At the HSE level, AgHg2InSe4 (Cm) shows a calculated E_gap of 0.20 eV.
According to r²SCAN+rVV10, IrAl₃₁Sb₈As₂₄ (R3m, #160) has a mean atomic volume of 24.2 Å³ per atom.
According to r²SCAN+U, Lu₂₄Cu₂₃TiO₇₂ (P-1, #2) has a mean atomic volume of 10.9 Å³ per atom.
At the TASK level, InB3O6 (C2) shows a calculated E_gap of 5.44 eV.
At the r²SCAN+rVV10 level, the (116) Cu₂HgSnTe₄ surface (I-4, #82) shows an E_surf of 0.49 J/m^2.
At the revTPSS level, Ta₅Ga₂Si (I4/mcm, #140) shows a ΔHf of -0.45 eV per atom.
According to r²SCAN+rVV10, the (103) surface of La3BiO2 (I4/mmm) has a WF of 2.73 eV.
According to HSE, Cr₃BO₆ (Pnma, #62) has a calculated direct band gap of 4.26 eV.
According to r²SCAN, the (11-20) surface of FeCo3Ge (R-3m) has a WF of 4.80 eV.
According to GGA-PBEsol, Hf₂TiSi₂ (P4/mbm, #127) has a mean atomic volume of 16.8 Å³ per atom.
At the r²SCAN level, the (101) Sr₄Zr₃TiO₁₂ surface (P2₁, #4) shows an E_surf of 1.32 J/m^2.
According to r²SCAN, the (10-11) Ba₃BiN surface (P6₃/mmc, #194) (remark: may be polar) has an E_surf of 0.51 J/m^2.
At the r²SCAN level, ScAuGe (P63mc) shows a modulus of rigidity (G) of 51 GPa and a Young modulus of 132 GPa.
At the r²SCAN level, tantalum hemicarbide (Ta₂C) (Pbcn, #60) shows a ΔHf of -0.64 eV per atom. Experimentally, Ta2C (P-3m1) has a formation enthalpy of -208.4 kJ/mol (298.15 K).
According to r²SCAN, V₄GaC₂ (P6₃/mmc, #194) has an area-weighted mean surface energy from the Wulff construction of 2.67 J/m^2, a relative area of the most exposed facet family in the Wulff construction of 29 %, a flatness of the equilibrium crystal habit of 1, an elongation of the Wulff polyhedron of 1.11, a Wulff shape sphericity Ψ of 0.93 and a formation energy of a 5-nanometer particle of -0.337 eV per atom.
According to RPA, on RPBE's structures, the (100) Zr₂V₃Si₄ surface (P2₁/c, #14) has a RPA adsorption energy of CO of -1.40 eV.
According to r²SCAN, the (021) LaMoO₄ surface (P2₁/c, #14) (remark: may be polar) has an E_surf of 0.80 J/m^2.
At the r²SCAN level, Pt₂Cu₂Be (I4/mmm, #139) shows a crystallographic density Dx of 14.35 g/cm^3, an energy relative to competing phases of 16 meV per atom, a crystal binding energy relative to isolated atoms of 5.00 eV per atom and a DOS(EF) of 0.27 per eV per atom.
At the r²SCAN level, Mn₂Fe₃Ga₃ (Cmmm, #65) shows a mean atomic volume of 12.8 Å³ per atom.
At the r²SCAN+rVV10 level, HfNiBi (F-43m, #216) shows an average formation energy E_f for a vacancy set of -0.99 eV.
At the HSE level, yttrium selenate (Y₂(SeO₄)₃) (Pbcn, #60) shows a calculated E_gap of 6.44 eV.
At the r²SCAN level, ZrNb₃C (Pnma, #62) shows a B0 of 176 GPa.
According to RPBE, the (110) Ac₂TlGe₂ surface (P4/mbm, #127) (remark: on (110), next to Ac and Ge) has a RPBE energy barrier for dissociative chemisorption of N₂(g) of 1.43 eV and an E_ads(dissociated N₂, adjacent fragments, RPBE) of -0.64 eV.
According to r²SCAN+rVV10, the (0001) surface of PtAgBi2 (P-3m1) has an E_surf of 0.89 J/m^2.
At the the study of doping limits (r²SCAN, against HSE06's band edges) level, Hf₂ZrN₄ (Fd-3m, #227) shows an EF − EV at the p-type doping limit of 0.67 eV and an n-type doping limit below the CBM of -0.94 eV.
At the r²SCAN level, Ti₄MoBC₄ (I4/m, #87) shows a magnetic moment per atom of 0.00 μB per atom.
At the r²SCAN+U ΔSCF, scaled to measurement level, SrCa₃O₄ (Pm-3m, #221) shows an estimated E_abs (Ce³⁺, lowest 4f→5d) of 2.67 eV.
At the r²SCAN level, the (20-1) V₅Se₄ surface (C2/m, #12) shows an E_surf of 0.37 J/m^2.
At the HSE level, Pb16AuTi15O48 (I4mm) shows a calculated E_gap of 1.43 eV.
According to GGA-PBEsol, Fe₆₄SnSi₆₃ (Pm-3m, #221) has a mean atomic volume of 10.3 Å³ per atom.
At the r²SCAN+rVV10 level, SrMgIn₃ (I-4m2, #119) shows a mean atomic volume of 27.5 Å³ per atom.
At the G0W0 from r²SCAN level, barium tantalum oxynitride (BaTaO₂N) (P4/mmm, #123) shows a calculated G0W0 band gap of 1.56 eV. Measurements on BaTaO2N (cubic perovskite, Pm-3m) find a band gap of 1.8 eV (powder, diffuse reflectance).